DFT results

* (11-20)-oriented hexagonal O3W surface [P6/mmm], 5.0 Å thick layer: AM05 (remark: doubtful: it includes the strain energy of another functional's geometry) surface formation energy 1.95 J m⁻²
* Ge3PbSi2Sn6 [C2]: PET-OMat-S (machine-learned potential) bulk elastic modulus 42 GPa
* Na3Bi [Fm-3m], (110) surface, 16.1 Å film: DFT-LDA (remark: doubtful: it includes the strain energy of another functional's geometry) surface formation energy 0.46 J m⁻²
* AlAs2Ga3Sb2 [P3m1], neutral Ga vacancy (V_Ga) (next to 1 As and 3 Sb), relative to the pure elements, supercell of 32 atoms: DFT (PBEsol) (remark: doubtful: it includes the strain energy of another functional's geometry) formation energy 1.48 eV
* ordered GaSe0.75S0.25 [P3m1], Zn substituting for Ga (Zn_Ga) (site 4 of 4), biaxial ε∥ = +2% on (0001), doping level 1/16: vdW-DF-cx (remark: doubtful: the moment doesn't fit the electron count, so bands are partly filled on this k-mesh) calculated widest band gap in the vicinity of the Fermi level 0.246 eV, calculated E_LUMO − E_HOMO 0.000 eV
* (110)-oriented zinc blende CdTe surface, 11.5 Å thick layer: DFT (PBE) IP 5.21 eV [lab value: ionisation energy 5.78 eV ((110) face)]
* ordered Hf0.5Ti0.5Cl4 [P2], neutral Cl vacancy (V_Cl) (site 3 of 4), periodic cell with 30 atoms: PBE+D3(BJ) average nearest-neighbor outward relaxation at the defect site 0.417 Å, displacement d_max of the most displaced host atom 0.474 Å
* Mg3SSeTe [Imm2]: HSE06 hybrid DFT calculated electronic band gap 2.83 eV
* InTe, slab model of the (110) surface, ~11 Å thick, outermost In replaced by Cd: DFT (PBE) (remark: doubtful) mean density of states in a window of roughly ±0.2 eV centred on EF 0.406 states/eV per atom
* Ni2GeSi [Pmm2]: DFT (PBE) unit-cell edge length a 3.205 Å, unit-cell edge length b 3.266 Å, length of lattice vector c 4.802 Å, theoretical density 7.206 g/cm^3, mean nearest-neighbor separation 2.368 Å, minimum nearest-neighbour distance 2.336 Å
* NbSSe [R3m], sheet, 2 layers: DFT-LDA (remark: doubtful) electron work function 5.98 eV
* Pb6S3SeTe2 [P2/m]: PET-OMat-S (machine-learned potential) mean atomic volume 30.3 Å3/atom